Simulation summary

Within LDA, Hf$_{3}$MoC$_{4}$ (space group Cmmm, #65) is found to have a volume of 11 Å³/atom. HfNI (space group P4/nmm) was studied in LDA+SOC, where its volume equals 21 Å³/atom. MgTe (space group R3m, #160) (under 0.5 GPa) was studied in PET-OMat-S (machine-learned potential), where its volume equals 34 Å³/atom. When MgTe (P63mc) at ambient pressure is measured, the volume is 32.42 Å³/atom (diffraction). RuGa$_{3}$ (space group P4$_{2}$/mnm, #136) was studied in HSE, where its volume equals 18 Å³/atom. When RuGa3 (P42/mnm) is measured, the volume is 17.56 Å³/atom (diffraction). Within GGA-PBEsol, RbCdBiI$_{6}$ (space group P312, #149) (under 4.5 GPa) is found to have a volume of 37 Å³/atom. Ga4NP2As (space group Cm) (+2.4% biaxial strain in the (001) plane) was studied in GFN1-xTB (tight binding), where its volume equals 21 Å³/atom. HfZrMoRh (space group P4mm, #99) (under 6 GPa) was studied in r²SCAN, where its volume equals 17 Å³/atom. Within BEEF-vdW, ReB2 (space group R-3m) (-1.6% biaxial strain in the (10-10) plane) is found to have a volume of 9 Å³/atom. In experiments on unstrained ReB2 (P63/mmc), the volume is 9.08 Å³/atom (diffraction). Within OFR2, Ag$_{2}$CuZn (space group P4mm, #99) is found to have a volume of 15 Å³/atom. Within TM, CsP$_{3}$ (space group I4/mcm, #140) is found to have a volume of 36 Å³/atom. Within rSCAN, ScAgZn$_{2}$ (space group Fm$\bar{3}$m, #225) is found to have a volume of 16 Å³/atom. Within GGA-PBEsol, Be$_{4}$CdS$_{5}$ (space group I$\bar{4}$m2, #119) is found to have a volume of 16 Å³/atom. MgY$_{2}$ScN (space group P4/mmm, #123) was studied in HSE, where its volume equals 22 Å³/atom. Within r2SCAN+SOC, AlInSe$_{2}$ (space group Cm, #8) is found to have a volume of 23 Å³/atom. Within GGA-PBEsol, LaCaSi$_{4}$ (space group P6/mmm, #191) is found to have a volume of 20 Å³/atom. Within WC, LiGaC (space group F$\bar{4}$3m, #216) is found to have a volume of 10 Å³/atom. cubic ZrO$_{2}$ was studied in r²SCAN, where its volume equals 11 Å³/atom. Measurements on it find a volume of 11.34 Å³/atom (diffraction). Within PET-OMAD-S (machine-learned potential), RuPt (space group P4/mmm, #123) is found to have a volume of 14 Å³/atom. Cs3KAu4 (space group Pm-3m) was studied in r2SCAN-L, where its volume equals 47 Å³/atom. Within GGA-PBEsol, Cu5Ag3 (space group Amm2) is found to have a volume of 13 Å³/atom. AlCoB (space group P4/nmm, #129) was studied in r²SCAN, where its volume equals 10 Å³/atom. Within WC, MgPtIn (space group I4mm) is found to have a volume of 18 Å³/atom. Within MS-PBEl, V5Pd (space group Cmmm) is found to have a volume of 14 Å³/atom. Within GFN1-xTB (tight binding), monoclinic Ga$_{2}$O$_{3}$ (-0.8% strain applied along the [100] axis) is found to have a volume of 11 Å³/atom. In experiments on unstrained Ga2O3 (C2/m), the volume is 10.44 Å³/atom (273 K, diffraction). Within GGA-PBEsol, BaSr$_{2}$ZrSn$_{2}$O$_{9}$ (space group P3m1, #156) is found to have a volume of 14 Å³/atom. Within r²SCAN, MgYScIn (space group F$\bar{4}$3m, #216) is found to have a volume of 24 Å³/atom. Within PET-OMAD-S (machine-learned potential), Hf4GeC2P (space group P-6m2) is found to have a volume of 15 Å³/atom. La3Sb2Te (space group P-3m1) was studied in GGA-PBEsol, where its volume equals 33 Å³/atom. Within rev-vdW-DF2, SiGeCl$_{4}$ (space group Pmn2$_{1}$, #31) is found to have a volume of 28 Å³/atom. Within r2SCAN+SOC, Pt$_{2}$B (space group P6$_{3}$/mmc, #194) is found to have a volume of 13 Å³/atom. Ag$_{3}$PS$_{4}$ (space group Pmn2$_{1}$, #31) was studied in r²SCAN, where its volume equals 21 Å³/atom. In the lab, it shows a volume of 21.32 Å³/atom (diffraction). HfSi$_{2}$ (space group P6$_{2}$22, #180) was studied in GGA-PBEsol, where its volume equals 16 Å³/atom. In the lab, HfSi2 (Cmcm) shows a volume of 16.23 Å³/atom (diffraction).